Calculated properties

1. Ca2Pt3AuGe4 in P-4m2: r2SCAN meta-GGA interband contribution to ε_2 at 3 eV 6.9, interband contribution to ε_2 at 5 eV 6.8
2. MnIn(BO3)2 in P-1: r2SCAN+U largest local spin moment inside an integration sphere 3.42 Bohr magnetons
3. NbNiCu in Immm: r2SCAN meta-GGA modulus of the nickel nuclear quadrupole coupling e²Qq/h 4.91 MHz, frequency of the uppermost Ni NQR line 2.65 MHz, V_zz(Cu) 1.93 ×10²¹ V/m², copper electric field gradient (EFG) asymmetry parameter 0.60, modulus of the copper nuclear quadrupole coupling e²Qq/h 10.3 MHz, frequency of the uppermost Cu NQR line 5.44 MHz
4. LaCoCuGe2 in I-4m2: r2SCAN meta-GGA plasma frequency ω_p 4.55 eV, v_F,rms 6.61 ×10⁵ m/s, ρ·λ 16.5 ×10⁻¹⁶ Ω m², minimum plasma energy ħω_p 4.33 eV, ħω_p (max) 4.96 eV, figure of merit ρλ along the optimal transport axis 14.4 ×10⁻¹⁶ Ω m²
5. Ca2NiIr3Ge4 in P-4m2: r2SCAN meta-GGA magnetic moment 0.05 Bohr magnetons per atom
6. AgGa2Te4 in P-42m: r2SCAN+rVV10 unscreened free-carrier plasma energy ħω_p 2.72 eV, lowest of the three principal unscreened plasma energies 1.27 eV, position of the lowest plasmon resonance 14.99 eV, α_s (opaque sample) 70 %, visible transmittance T_vis at a film thickness of 10 nm 68 %, spectral width of the indefinite-permittivity range 0.40 eV
7. Ti5MnFe4 in P4/mmm: r2SCAN meta-GGA ⟨V_Bader⟩(Ti) 9.5 Å³, ⟨V_Bader⟩(Mn) 16.0 Å³, ⟨V_Bader⟩(Fe) 16.1 Å³
8. BaTl2 in P63/mmc: r2SCAN meta-GGA bulk modulus 31 GPa
9. Sc3PtZn in Cmcm: r2SCAN meta-GGA number of electrons outside the atoms per formula unit 0.23
10. B2 AgZn: r2SCAN meta-GGA (remark: metallic, and in good metals electrons carry most of the heat) κ_e (Wiedemann–Franz, 300 K) 140 W/(m K), bulk modulus divided by modulus of rigidity 4.15, longitudinal sound velocity v_L 3.93 km/s, shear sound velocity 1.68 km/s, mean sound velocity v_m 1.90 km/s, Debye temperature T_D 227 K, lower limit of lattice thermal conductivity 0.65 W/(m K); vs measured: Debye temperature 217.1 K (polycrystal, calorimetric, adiabatic calorimetry)
11. Mn4GeSe8 in F-43m: r2SCAN meta-GGA elastic shear modulus 19.1 GPa, Young modulus 50.4 GPa, lateral contraction ratio ν 0.32, mass per unit volume 5.26 g/cc, bulk modulus B 46.3 GPa, elastic anisotropy index Aᵁ 0.48
12. C12H10HgSe2 in P21/c: r2SCAN+rVV10 number of electrons in occupied 5d states per Hg atom 9.9, mean energy of the filled mercury 5d states measured from the valence band edge -6.37 eV, number of electrons in occupied 2p states per C atom 3.1, number of electrons in occupied 1s states per H atom 0.7, mean energy of the filled hydrogen 1s states measured from the valence band edge -6.30 eV, number of electrons in occupied 4p states per Se atom 4.4